DFT results

PBE+U run on Li2VNbO6 (R3, #146), with the lattice vectors of Li2TaNbO6 finished: computed lowest direct bandgap = 2.840 eV
DFT-LDA run on In3TeSeS (Cm, #8), under 4.5 GPa pressure finished: computed lowest direct bandgap = 0.229 eV
AM05 run on cubic CsLiMoO4 finished: computed lowest direct bandgap = 4.546 eV; vs expt.: optical gap = 4.2 eV (single crystal, optical absorption edge)
GW (G0W0@PBE) run on layered LiCoO2, +0.5% uniaxial deformation along [0001] finished: computed lowest direct bandgap = 1.927 eV